Q: What does DFT (PBEsol) give for KNi4As3 (P4/mmm, tetragonal)?
A: The atomic volume is 17 Å³ per atom.

Task: estimate the r²SCAN+rVV10 result for KBiO2 (Fdd2, orthorhombic).
Answer: net magnetization 0.0 μB per atom

Task: estimate the DFT (PBE) result for La3Al (Fm-3m, cubic).
Answer: E_f 0.0 eV/atom

Task: estimate the r²SCAN+rVV10 result for NbVO4 (I41md, tetragonal).
Answer: largest site-resolved magnetic moment 1.45 μ_B, saturation magnetization 0.36 T and magnetic energy difference ΔE = E_other − EFM (lowest-energy other order) 10 meV per magnetic atom

Q: What does DFT (r2SCAN) give for K2BeSiS4 (C2)?
A: The bulk modulus B0 is 21 GPa.

Q: What does r²SCAN+U give for CuFeOF3 (C2)?
A: The E_f is -2.0 eV/atom.

Task: estimate the DFT (r2SCAN) result for Sr2NiPtO6 (C2/m).
Answer: E_f -1.7 eV/atom

Task: estimate the DFT (r2SCAN) result for Th6AuGe2 (I4/mcm, tetragonal).
Answer: net magnetization 0.0 μB per atom

Task: estimate the DFT (r2SCAN) result for BaSr2Ag3P3 (P6322, hexagonal).
Answer: net magnetization 0.0 μB per atom

Q: What does r²SCAN+U give for Cs2CdFeO4 (I-4, tetragonal)?
A: The ρ is 5.35 g/cm^3 and the decomposition energy (negative if stable) is 65 meV per atom.

Q: What does DFT (r2SCAN) give for ZnB2S4 (I-4, tetragonal)?
A: The atomic volume is 16 Å³ per atom.

Q: What does DFT (r2SCAN) give for Rh2MoO6 (P-31m, trigonal)?
A: The atomic volume is 10 Å³ per atom.
In the lab, Rh2MoO6 (P42/mnm) shows a volume of 10.68 Å³/atom (diffraction).